| Compound | Symmetry | Case | lab value | Method | Calculated VBM–CBM gap [eV] |
|---|---|---|---|---|---|
| OSn | - | 2D sheet, uniaxial strain of +2.4% in the sheet plane, transverse to the shortest primitive vector | - | PBE+SOC | 3.02 |
| orthorhombic B8N7Sb | Fmm2, no. 42 | - | - | rev-vdW-DF2 | 0.65 |
| KFeTe2 | C2/c | +3% biaxial strain in the (010) plane | - | HSE06 hybrid DFT | 1.38 |
| WO2 | P42/mnm | on the lattice of HfO2 | - | revPBE | 0.00 |
| hexagonal ordered W0.5Mo0.5S2 | P-6m2, no. 187 | +2% uniaxial deformation along [1-100], cell otherwise fixed | unstrained W0.5Mo0.5S2 (alloy, P63/mmc): band gap = 1.4 eV (photoluminescence at ambient conditions) | GLLB-SC | 1.12 |
| trigonal ordered AlP0.5As0.5 | P3m1, no. 156 | - | - | DFT (PBE) | 1.77 |
| rhombohedral AlAsBiIn | R3m, no. 160 | - | - | DFT-LDA | 0.00 |
| Mg4ZrSnO8 | P2/m | +4.5% biaxial strain in the (001) plane | - | rev-vdW-DF2 | 3.00 |